{"formula": "MoNbSi₆Ti", "sg": "P2", "xc": "LAK", "density of states within about 0.2 eV of the Fermi level [states/eV per atom]": 0.299}
{"formula": "skutterudite rhodium triantimonide", "xc": "MACE-MPA-0 (machine-learned potential)", "volume [Å³ per atom]": 25.7, "experiment": "volume 24.59 Å³/atom (diffraction)"}